orthorhombic Mg3O4Zn (Pmmm, No. 47), [001]–[100] shear strain: +2.25%; MACE-MPA-0 (machine-learned potential); elastic strain energy 1.051 meV per atom; shear stress 1.531 GPa
Sn2S3Se (P3m1); MACE-MPA-0+D3(BJ) (machine-learned potential); enthalpy of formation -0.51 eV/atom
hexagonal Pb3Pd8Si (P-6m2, No. 187); r²SCAN; density of electronic states g(E) within roughly 0.4 eV on either side of the Fermi level 0.445 states/eV per atom
rhombohedral CoNiSi4 (R-3m, No. 166), +1.5% uniaxial strain parallel to [0001]; rev-vdW-DF2; volume per atom 13.0 A^3/atom
rhombohedral AsCdClMn (R3m, No. 160), +2% biaxial (10-10) strain at constant perpendicular cell length; GGA-PBE (remark: not the ground state); density of electronic states g(E) within roughly 0.2 eV on either side of the Fermi level 0.368 states/eV per atom; average band velocity magnitude at E_F 2.786 10⁵ m/s; spin polarisation of the electronic states near the Fermi level -38.35 %; maximum site-projected spin moment 4.178 μB; elastic strain energy 4.715 meV per atom; mean in-plane normal stress in the tension-positive convention 1.399 GPa
wurtzite LiF (P63mc), +1% biaxial strain in the (0001) plane; GGA-PBEsol; computed energy gap 7.51 eV [lab value: unstrained LiF (Fm-3m): optical gap = 12.61 eV (at an unstated temperature)]
A15 Mo3Pt (Pm-3n), +2% biaxial strain in the (111) plane, other dimensions held; GGA-PBE; computed energy gap 0.00 eV [lab value: unstrained Mo3Pt (A15, Pm-3n): band gap = 0 eV (a metal, no gap)]
tetragonal C5TaTi4 (I4/mmm, No. 139), +1.6% biaxial (100) strain at constant perpendicular cell length; GFN1-xTB (tight binding); mean in-plane normal stress in the tension-positive convention 9.578 GPa